According to r2SCAN, Al$_2$Sn$_2$Se$_3$S (Fmm2) (-4.5% uniaxial strain along [010]) has a computed E$_g$ of 0.00 eV.

According to r2SCAN, LiNbO3-type magnesium titanate (R3c) has a computed E$_g$ of 3.89 eV. Experimentally, MgTiO3 (R-3) has a band gap of 3.7 eV (298 K).

According to HSE06, CaZrSe$_2$ (P6$_3$/mmc) has a computed E$_g$ of 0.39 eV.

At the r2SCAN level, La$_3$Sn (Pm-3m) shows a computed E$_g$ of 0.00 eV.

At the LDA level, alpha-germanium selenide (Pnma) (+1% uniaxial strain along [010], other dimensions held) shows a computed E$_g$ of 0.86 eV. When unstrained GeSe (Pnma) is measured, the band gap is 1.08 eV (powder, optical reflectance).

According to HSE06, quaternary Heusler MnCoNiAl has a computed E$_g$ of 0.00 eV.

At the HSE06 level, Ga3PSb2 (Pmm2) shows a computed E$_g$ of 0.61 eV.

At the HISS+SOC level, AgLaZnIn$_2$ (I-4m2) shows a computed E$_g$ of 0.00 eV.

According to HSE06, Ga2SnTe (I-42d) has a computed E$_g$ of 0.56 eV.

According to GLLB-SC, NaS (R3m) has a computed E$_g$ of 2.76 eV.

At the HSE06 level, yuanjiangite (AuSn) (+2% uniaxial strain along [1-100]) shows a computed E$_g$ of 0.00 eV. In the lab, unstrained AuSn (B8_1, P63/mmc) shows a band gap of 0 eV (a metal, no gap).

At the r2SCAN level, Y2IrSi (Amm2) (+2% uniaxial strain along [001]) shows a computed E$_g$ of 0.00 eV.

At the HSE06 level, K$_2$CaPbO$_4$ (P2/m) shows a computed E$_g$ of 2.59 eV.

According to HSE06, KF$_2$ (R-3m) has a computed E$_g$ of 2.67 eV.

According to HSE06, Lu$_2$ZnSb (Amm2) has a computed E$_g$ of 0.00 eV.

According to LDA, KCO3 (R-3c) has a computed E$_g$ of 0.00 eV.